In3AlNSb3 in No. 25 | AM05 | theoretical energy gap 0.00 eV
stishovite (silica) in No. 136 | hybrid DFT (HSE06) | theoretical energy gap 7.79 eV; vs experiment: optical gap 8.75 eV (single crystal, 290 K, optical absorption threshold)
ordered Hf0.2Zr0.8N in No. 71, at 4 GPa | DFT-PBEsol | theoretical energy gap 0.00 eV
RhCo in No. 187, +2% biaxial strain in the (0001) plane | DFT-PBEsol | theoretical energy gap 0.00 eV